Computed values

In2C in P-3m1 was studied in r²SCAN, where its net magnetic moment equals 0.00 μB/atom. MgSb5 in P-3m1 was studied in r²SCAN+rVV10, where its density equals 6.26 g/cm³, its energy above competing phases equals 120 meV/atom, its cohesive energy equals 2.65 eV/atom and its states at Fermi level equals 0.40 per eV per atom. Ti$_{15}$CrC$_{16}$ in #229 (double counting: fixed, bands: pbesol, kelvin: 600) was studied in PBEsol+DMFT at 600 K with a fixed double counting, where its magnetic ions' share of the states at the poorer edge of the gap by DMFT, taken as 0 if there is no gap or a wide band sets it equals 0.00 %. Within r²SCAN+U, FeHfF$_{6}$ in #71 is found to have a largest atomic moment of 3.51 μB, a magnetisation of 0.00 T and a lead of parallel spins over the best other order of -1 meV per magnetic atom. SrLa$_{2}$CoO$_{6}$ in #12 was studied in r²SCAN+U, where its density equals 6.01 g/cm³, its energy above competing phases equals 136 meV/atom and its states at Fermi level equals 0.04 per eV per atom. La$_{2}$NiCoO$_{6}$ in #14 was studied in r²SCAN+U, where its calculated least direct gap equals 1.10 eV. Na$_{3}$AgSn$_{2}$(OH)$_{2}$F$_{10}$ in #1 was studied in r²SCAN, where its formation energy equals -2.38 eV/atom. Sr$_{2}$Ag$_{2}$O$_{3}$ in #59 was studied in r²SCAN, where its density equals 6.47 g/cm³, its energy above competing phases equals 28 meV/atom, its cohesive energy equals 4.33 eV/atom and its states at Fermi level equals 0.11 per eV per atom. CuAuCrO5 in Cmmm was studied in r²SCAN+U, where its density equals 6.91 g/cm³, its energy above competing phases equals 163 meV/atom and its states at Fermi level equals 0.23 per eV per atom. Au$_{2}$(O$_{2}$)F$_{6}$ in #2 was studied in r²SCAN+rVV10, where its largest atomic moment equals 0.57 μB, its magnetisation equals 0.00 T and its lead of parallel spins over the best other order equals -8 meV per magnetic atom. a (10$\bar{1}$1)-oriented Ba$_{2}$Ni$_{17}$ surface in #166 was studied in r²SCAN, where its work function equals 2.96 eV. Within r²SCAN+rVV10, ScSiTe$_{3}$ in #148 is found to have a shear modulus of 18 GPa and a Young's modulus of 43 GPa. Cu2HfO3 in C2 was studied in r²SCAN, where its volume equals 12.0 Å³/atom. Within r²SCAN+rVV10, a (1 0 0)-oriented PON surface in #24 is found to have an ionization energy of 8.72 eV. a (0 0 1)-oriented Ni$_{2}$Pd$_{3}$ surface in #129 was studied in r²SCAN, where its surface energy equals 1.61 J/m2. Measurements on LiCuVO4 (Imma) find an ordered moment of 0.31 μB (orthorhombically distorted inverse spinel, single crystal, for Cu, elastic neutron diffraction) and a saturation moment per atom of 0.1643 μB (single crystal, in a saturating field, along c, 1.3 K, pulsed-field magnetisation). LiCuVO4 in Imma was studied in r²SCAN+U, where its largest atomic moment equals 0.67 μB, its magnetisation equals 0.00 T and its lead of parallel spins over the best other order equals -4 meV per magnetic atom. wurtzite InP in P63mc was studied in r²SCAN+rVV10, where its net magnetic moment equals 0.00 μB/atom. Within r²SCAN, MgBeWMoN$_{4}$ in #160 is found to have a bulk modulus of 277 GPa. Within PBEsol, TiTa$_{2}$V$_{2}$C$_{4}$As in #194 is found to have a shear modulus of 185.6 GPa and a Young's modulus of 453 GPa. PdB in #1 was studied in r²SCAN, where its formation energy equals -0.14 eV/atom. Ag$_{2}$HfGeO$_{5}$ in #62 was studied in r²SCAN, where its formation energy equals -1.83 eV/atom. Fe$_{12}$BP$_{5}$ in #189 was studied in r²SCAN, where its net magnetic moment equals 1.24 μB/atom. Cs$_{6}$Ti$_{7}$Te$_{14}$ in #148 was studied in r²SCAN, where its volume equals 34.1 Å³/atom. Within HSE06, Th3IrH4O4 in P4/mbm is found to have a calculated band gap of 0.00 eV.